With HSE06+D3(BJ), we obtain for zinc-blende MgTe a computed widest gap in the density of states around E_F of 3.092 eV and a computed E_gap (HOMO-LUMO) of 3.092 eV. Measurements on MgTe (F-43m) find a band gap of 3.5 eV (quoted in the Experimental column of Table 1).
Calculations on the (001) surface of orthorhombic NiGe (space group Pnma) (5.7 Å film) with PBEsol yield an average nearest-neighbor distance of 2.316 angstrom, a slab thickness between the outermost nuclei of 4.438 angstrom and a min. internuclear distance of 2.303 angstrom.
With rVV10, we obtain for Bi2 S1 Sb2 Se4 Te1 (space group Cm, No. 8) (remark: doubtful: it includes the strain energy of another functional's geometry) a formation energy of -0.28 eV atom⁻¹.
With PBEsol, we obtain for a (1 0 0) slab of Li2 Na1 O2 Rb1 (space group Pmn2₁, No. 31) (6.9 Å film) an ionisation energy of 2.97 eV.
Calculations on a neutral Al antisite on the In site (Al_In) in Al1 In1 O3 (space group R32, No. 155) (40-atom cell, from the pure elements) with vdW-DF-C09 yield a defect formation energy of -3.47 eV.
With PBE, we obtain for a neutral F vacancy (4-fold site) in Ba2Zr2N3F3 (space group P-4m2) (30-atom cell) an avg. 1NN radial relaxation around the defect (+ outward, − inward) of -0.056 angstrom and a max. displacement of host atoms of 0.157 angstrom.
With PBEsol, we obtain for cubic InP (space group F4̄3m, No. 216) an average volume per atom of 25.4 Å3/atom. In experiments on it, the volume is 25.03 Å³/atom (diffraction).
Calculations on a neutral N interstitial (Nᵢ) in Nb1 S8 Ta3 (space group Pmm2, No. 25) (24-atom cell, from the pure elements) with MACE-MPA-0 (machine-learned potential) (remark: doubtful: it includes the strain energy of another functional's geometry) yield a defect formation energy of 1.99 eV.